In the lab, InSb (F-43m) shows a shear modulus of 22.1 GPa (isotropic average of measured elastic constants), a Young's modulus of 61.9 GPa (zincblende, isotropic polycrystal average), a C11 of 66.69 GPa (zincblende), a C12 of 36.7 GPa (ZnS type, single crystal, adiabatic), a C44 of 30.2 GPa (cubic ZnS structure) and a Poisson's ratio of 0.298 (isotropic average of measured elastic constants). PET-OMAD-S+D3(BJ) (machine-learned potential) predicts that zinc-blende InSb (F-43m) has a modulus of rigidity (Hill average) of 20.67 GPa, a VRH Young's modulus of 52.32 GPa, an elastic stiffness constant C11 of 55.21 GPa, an elastic stiffness constant C12 of 28.22 GPa, an elastic stiffness constant C44 of 27.50 GPa and a Poisson's ratio (Hill) of 0.266. r²SCAN gives the (111) surface plane of Ga3Lu (Pm-3m) (12.0 Å thin film) an electronic DOS in a window of about ±0.2 eV centered on the Fermi energy of 0.325 states/eV per atom. MACE-MPA-0 (machine-learned potential) gives Sc2LuN3 (P-3m1) a V/N of 12.1 Å^3/atom. GGA-PBE predicts that Si2CGe (P3m1) has an electronic DOS in a window of about ±0.4 eV centered on the Fermi energy of 0.239 states/eV per atom. MACE-MPA-0 (machine-learned potential) gives Ga3In3P5As (Cm) a modulus of rigidity (Hill average) of 32.98 GPa, a VRH Young's modulus of 85.34 GPa, a Poisson's ratio (Hill) of 0.294 and an empirical-model Hv of 4.980 GPa. Experiment gives Ge (diamond, Fd-3m) a work function of 5 eV. SCAN gives the (10-11) surface plane of Ge (P6_3/mmc) (9.3 Å thin film) a work function of 4.48 eV. MS2 gives CrSr3N3 (P6_3/m) an electronic DOS in a window of about ±0.4 eV centered on the Fermi energy of 0.158 states/eV per atom. GGA-PBE gives Al5ScN6 (P31m) (remark: doubtful) a mh* (harmonic average over directions) of 1.154 m_0. GGA-PBE predicts that Zn substituting for Au (site 2 of 2) in KAuCl4 (P21/c) (1 in 4) has a length of lattice vector a of 8.942 Å, a lattice constant b of 6.633 Å, a lattice parameter c of 12.41 Å, a mean distance between the dopant and its 4 nearest neighbours of 2.302 Å and a lattice volume change on a per-atom basis of -1.911 %. r²SCAN predicts that Sb substituting for Ge (next to 3 Si and 1 Sn) in SnSi2Ge3 (P3m1) (8.33% Sb) has an electronic DOS in a window of about ±0.4 eV centered on the Fermi energy of 0.145 states/eV per atom. LDA predicts that AlGaNP (P3m1) has a B0 of 125 GPa. GGA-PBEsol predicts that the (11-20) surface plane of ZnCdS2 (R3m) (11.8 Å thin film) has a γ_surf of 0.40 J m⁻². MACE-MPA-0 (machine-learned potential) predicts that the (110) surface of fluorite-type LuH2 (Fm-3m) (3.5 Å film) has a γ_surf of 1.03 J m⁻². LDA predicts that a neutral antimony vacancy (V(Sb)) (site 2 of 3) in a sheet of BiSb3Te6 (20 atoms per supercell) (remark: doubtful) has a work function of 5.31 eV. GGA-PBEsol gives the (11-20) surface plane of Hg5Se2Te3 (R3m) (6.8 Å thin film) an average distance from each atom to its closest neighbor of 2.683 Å, a film thickness measured between the outermost atomic centers of 5.052 Å and a closest atom–atom distance of 2.592 Å. GGA-PBEsol gives neutral gallium on the nitrogen site (Ga(N)) (next to 3 Al and 1 Ga) in AlGaN2 (P3m1) (36 atoms per supercell) an average outward movement of the atoms coordinating the defect site of 0.329 Å and a largest displacement of a host atom of 0.343 Å.